Simulation summary

SevenNet-0 (machine-learned potential) gives C1 Ge1 Si1 (C2/m) a volume of 14.7 Å³ per atom. MS2 gives Hf2 Nb1 Ta1 Te8 (C2/m) a N(E) within ~0.4 eV of EF of 0.517 states/eV per atom. DFT (PBE) gives a neutral cadmium antisite on the zinc site (CdZn) in Cd2 S3 Zn1 (Cmc21) (24-atom cell, from the pure elements) a ΔEf of 0.35 eV. WC gives palladium monosilicide (PdSi) (Pmmn) a N(E) within ~0.2 eV of EF of 0.246 states/eV per atom and an average Fermi velocity of 7.284 10⁵ m/s. PBE+D3(BJ) predicts that a neutral vacancy on the chlorine sublattice (VCl) (2-fold site) in zirconium chloride (ZrCl4) (P2/c) (30-atom cell) has a cell spin magnetic moment of 1 μB and a largest on-site spin moment of 0.358 μB. DFT-LDA predicts that the (11-20) surface of Ge5 Si1 (P3m1) (6.1 Å film, hydrogen-capped) has an E_vac − E_CBM of 3.51 eV. SevenNet-l3i5 (machine-learned potential) predicts that ordered SnSe0.5S1.5 (R-3m) has a θD^el of 224.0 K. DFT-LDA gives the (100) surface of Ni5 Pd2 (C2/m) (12.0 Å film) a N(E) within ~0.2 eV of EF of 1.715 states/eV per atom, a degree of spin polarisation around EF of -82.60 % and a largest on-site spin moment of 0.848 μB. DFT-LDA gives the (001) surface of Al4 Cu1 (Immm) (7.0 Å film) (remark: doubtful: it includes the strain energy of another functional's geometry) a surface energy γ of 1.06 J/m2. r2SCAN+D4 predicts that Ga3 In1 S1 Se3 (P3m1) (under +2% of biaxial strain in the (0001) plane (on the ordered crystal's own axes)) has a calculated maximum gap around the Fermi energy of 0.748 eV and a calculated electronic gap between occupied and empty levels of 0.748 eV. DFT-LDA predicts that a (111) film of Ag3In (about 10 Å thick, with Li for the outermost Ag) has a N(E) within ~0.2 eV of EF of 0.580 states/eV per atom. hybrid DFT (HSE06) predicts that Hf1 O9 Pb3 Ti1 Zr1 (Pm) (remark: doubtful: it includes the strain energy of another functional's geometry) has a mixing enthalpy with respect to Pm Pb3ZrTi2O9 and Pm Pb3ZrHf2O9 of 3.071 meV per atom. DFT (PBE) predicts that ordered W0.25Mo0.75 (Cmmm) has a unit cell dimension a of 3.168 angstrom, a length of lattice vector b of 4.474 angstrom, a c-axis length of 8.974 angstrom, a calculated density of 12.31 g/cm³, an average nearest-neighbor distance ⟨dNN⟩ of 2.741 angstrom and a closest atom–atom distance of 2.741 angstrom. PBEsol+D3(BJ) gives Cd3 S1 Se1 Te1 (P3m1) a calculated electronic gap between occupied and empty levels of 0.000 eV. DFT (r2SCAN) gives C1 Hf2 N2 Zr1 (I4mm) a formation energy of -1.76 eV atom⁻¹. LAK gives Rb2K2OBr2 (Imm2) (remark: doubtful: it includes the strain energy of another functional's geometry) a formation energy of -1.71 eV atom⁻¹. PET-OMAD-S (machine-learned potential) gives Hf6 N7 Zr1 (C2/m) a Voigt–Reuss–Hill shear modulus of 155.6 GPa, a polycrystalline Young's modulus (Hill) of 389.9 GPa and a Poisson's ratio (Voigt–Reuss–Hill average) of 0.253. As measured, InAs (F-43m) has a surface energy of 0.43 J/m² (single crystal, (110) face, indentation). DFT (PBEsol) predicts that the (001) surface of indium monoarsenide (InAs) (Pa-3) (7.5 Å film) (remark: doubtful: it includes the strain energy of another functional's geometry) has a surface energy γ of 0.33 J/m2. DFT (PBEsol) gives a sheet of Al8 S1 Se3 Te4 (remark: doubtful) an E_vac − E_VBM of 5.12 eV. PBE0@PBE gives the (100) surface of In5P4As (Imm2) (8.5 Å film) an E_vac − E_VBM of 5.88 eV. PBE+D3(BJ) gives a sheet of As1 B3 Ga1 N3 (Cm) (1 layer) (remark: doubtful) an E_vac − E_CBM of 2.96 eV. Measurements on TaSe2 (P63/mmc) find a volume of 21.67 Å³/atom (diffraction). PBE+D3(BJ) gives 4Hb-TaSe2 (P63/mmc) a volume of 20.9 Å³ per atom. DFT (r2SCAN) predicts that the (010) surface of ordered AlAs0.75Sb0.25 (Cm) (8.2 Å film) has an E_vac − E_CBM of 4.13 eV. SevenNet-0 (machine-learned potential) gives Cl1 F1 Rb2 (P4/mbm) a formation energy of -2.24 eV atom⁻¹. DFT (r2SCAN) gives a substitutional phosphorus impurity at the arsenic site (PAs) in Al1 As1 In1 Sb1 (R3m) (1 in 7) a N(E) within ~0.4 eV of EF of 0.035 states/eV per atom. DFT (PBEsol) predicts that a neutral antimony antisite on the tellurium site (SbTe) (next to 4 Bi and 2 Sb) in a sheet of Bi1 Sb1 Te3 (20-atom cell) has an E_vac − EF of 5.03 eV. DFT (PBEsol) predicts that Br5 Cs2 Ge1 I1 Pb1 (I4mm) has a highest Γ-point phonon frequency of the simulation cell of 159.9 1/cm. PBEsol+D3 predicts that a (001) film of LaC2 (about 13 Å thick) has a N(E) within ~0.2 eV of EF of 0.343 states/eV per atom. PET-OMat-S+D3(BJ) (machine-learned potential) predicts that a substitutional germanium impurity at the phosphorus site (GeP) in ordered InAs0.75P0.25 (P-43m) (1 in 4) has an energy of substitution of 1.04 eV. PET-OMat-S (machine-learned potential) gives a neutral vacancy on the mercury sublattice (VHg) in Cd1 Hg1 Mg2 Te4 (P1) (32-atom cell, from the pure elements) a ΔEf of 1.94 eV. rSCAN gives C40 niobium disilicide (P6222) a N(E) within ~0.4 eV of EF of 0.306 states/eV per atom. EAM (force field) gives Al1 Co1 Cu1 (F-43m) a Voigt–Reuss–Hill shear modulus of 4.50 GPa, a polycrystalline Young's modulus (Hill) of 13.34 GPa, an elastic modulus C11 of 126.8 GPa, an elastic modulus C12 of 106.6 GPa, an elastic modulus C44 of 2.44 GPa and a Poisson's ratio (Voigt–Reuss–Hill average) of 0.480.